- ZrGeO4 (space group I41/a): DFT (PBEsol) (remark: doubtful) direction-averaged hole mass mh (harmonic mean) 1.422 m₀
- 3R-MoSSe (space group R3m, rhombohedral): PBE+D3(BJ) mean atomic volume 18 A^3/atom
- Li2NiMn3O8 (space group R-3m, rhombohedral): PBE+U formation energy -2.0 eV atom⁻¹
- PtFeNi6 (space group Fm-3m, cubic): DFT (PBEsol) magnetic moment 0.9 μB per atom
- LuVGe4 (space group F222, orthorhombic): DFT (PBEsol) near-Fermi-level density of states (DOS, window half-width ≈ 0.2 eV) 0.447 states/eV per atom
- TaNb2VO10 (space group Pm, monoclinic), [100] axis strained uniaxially by +1.5%: PBE+D3(BJ) elastic strain energy 1.269 meV/atom, uniaxial tensile stress (negative in compression) 2.265 GPa
- arsenopyrite-type RuSbS: PET-OMAD-S (machine-learned potential) mean atomic volume 18 A^3/atom
- RuAsP (space group Pmn2_1, orthorhombic): DFT (PBEsol) computed min. direct gap 0.899 eV
- PbSnO3 (space group Pm-3m), on the lattice of PbTiO3: DFT (PBEsol) incompressibility 272 GPa
- corundum-type Cr2O3: DFT (PBEsol) (remark: not the ground state; doubtful) largest single-site spin moment (m_max) 2.415 μ_B; vs lab value: ordered moment = 2.48 μB (for Cr, spherical neutron polarimetry)
- AgPtMnF6 (space group Cc): PBE+U mean atomic volume 15 A^3/atom
- ScYN2 (space group C2/m, monoclinic): PET-OMAD-S (machine-learned potential) formation energy -1.9 eV atom⁻¹